With PET-MAD-S 1.6 (machine-learned potential), we obtain for Mo₂Ta₂W₃ [R3̄m] a G_Hill of 96.92 GPa, a modulus of elasticity (Hill average) of 250.3 GPa, a C11 of 330.1 GPa, a C12 of 134.3 GPa, a C13 of 136.0 GPa and a C33 of 324.3 GPa.
With PBE0, we obtain for Ge₃Se₂Sn₃Te₄ [Cm] (remark: doubtful: the cell's symmetry or starting geometry may have kept it from a lower structure) a theoretical VBM–CBM gap of 1.00 eV.
With DFT (PBEsol), we obtain for Hf₂O₈TiZr [Cmm2] ((001) biaxial strain, ε = +2.4%) a volume of 12.4 A^3/atom.
Calculations on BaLaTe₂ [R3̄m] with SOGGA yield a DOS near EF (about ±0.2 eV) of 0.471 states/eV per atom and an average Fermi velocity of 5.608 10⁵ m/s.
Calculations on Ag₂Ga₂S₃Te [C2] with MS-PBEl (remark: doubtful: it includes the strain energy of another functional's geometry) yield an E_mix (ref. AgGaS₂ and AgGaTe₂, both I4̄2d) of 27.33 meV/atom.
With DFT (PBEsol), we obtain for CNbSiZr [P3̄m1] a DOS near EF (about ±0.2 eV) of 0.379 states/eV per atom, a G_Hill of 110.4 GPa, a modulus of elasticity (Hill average) of 277.0 GPa, a C11 of 295.4 GPa, a C12 of 117.1 GPa and a C13 of 140.1 GPa.
Calculations on CdHg₂STe₃Zn [Cm] with Stillinger-Weber (force field) yield a volume of 30.0 A^3/atom.
With DFT (PBEsol), we obtain for LaIr2SiAs [I4mm] a ρ0λ within the basal plane of 22.16 10⁻¹⁶ Ω m², a (ρλ)_c of 13.49 10⁻¹⁶ Ω m², a Hill-averaged Poisson ratio of 0.253, a longitudinal wave velocity of the polycrystalline aggregate of 4.912 km/s, a S-wave velocity of the polycrystalline material of 2.823 km/s and a ΘD (elastic) of 359.0 K.
Calculations on GeHfO₇SiSn [P1] (ε_[001] = -2.4%, uniaxial) with LAK yield a theoretical VBM–CBM gap of 3.47 eV.
With rev-vdW-DF2, we obtain for 2H-Se₂W [P6₃/mmc] (at 1 GPa) (remark: without LO-TO splitting) a highest phonon wavenumber at q = 0 (without LO–TO splitting) of 302 cm^-1. Measurements on Se2W (P63/mmc) at ambient pressure find a highest zone-centre phonon of 310 cm⁻¹ (resonant Raman scattering).
With AM05, we obtain for NiRu [Pm3̄m] (lattice fixed to that of NiMn) a magnetization M of 0.00 μB/atom.
Calculations on Ni₅Ti [Cmmm] with LDA (VWN) yield a theoretical VBM–CBM gap of 0.00 eV.
With DFT (r2SCAN), we obtain for Zr2Pt2PbSn [R3m] (remark: doubtful) a direction-averaged optical dielectric constant of 16.85 and a mean long-wavelength refractive index of 4.105.
With SevenNet-0 (machine-learned potential), we obtain for AgGaZr [C2/m] a lowest optical-branch frequency at the BZ center (negative for an imaginary mode) of 77.25 cm^-1.
With DD-r2SCANH, we obtain for Br₅Cs₂STa [I4mm] a theoretical minimum direct band gap of 4.218 eV.
Calculations on AlInO₆SnSr [R3] with WC yield a theoretical VBM–CBM gap of 2.10 eV.